Computed values

formula  symmetry  case  theory  remark  result  lab value
ZrMo2O8  P4/nnc  -  r²SCAN  -  volume 15 Å³ per atom  ZrMo2O8 (C2/c): volume = 13.00 Å³/atom (diffraction)
Se₃₃S₄  C2, no. 5  H interstitial  r2SCAN+rVV10, against HSE06's band edges  -  defect's donor level, below the conduction-band bottom 1.12 eV; defect's acceptor level, above the valence-band top 0.56 eV; defect's deepest level, from the nearer band edge 0.56 eV; formation energy of interstitial H⁺ at the valence-band top 0.86 eV  -
LaY₂Ge₂Te  Pmmn, no. 59  -  r²SCAN  -  energy of formation -1.2 eV per atom  -
NiInRh₂O₆  R3, no. 146  -  r²SCAN  -  volume 11 Å³ per atom  -
NaCaPd₈Al₂(203) surface  P4/nmm, no. 129  -  r²SCAN  -  work function 4.1 eV  -
rhenium mononitride  P6̄m2, no. 187  -  r²SCAN  -  volume 10 Å³ per atom  -
Ti₁₆Ru₁₅Cu  Fm3̄m, no. 225  -  r²SCAN  -  shear modulus 109 GPa; Young's modulus 281 GPa  -
SnV₂I₆  P3̄m1, no. 164  -  r2SCAN+rVV10  -  energy of formation -0.7 eV per atom  -
LiLa₂RuO₆(011) surface  P2₁/c, no. 14  -  r²SCAN  may be polar  surface energy 1.1 J/m²  -
LiYHf₅Zr₁₀O₃₀  P1, no. 1  -  r²SCAN  -  shear modulus 83 GPa; Young's modulus 216 GPa  -
Mg3Ti4GeO12  R-3  -  r²SCAN  -  calculated band gap 2.2 eV  -
La₂Pd₃Ga₅  Ibam, no. 72  -  r²SCAN  -  net moment 0.0 μB per atom  -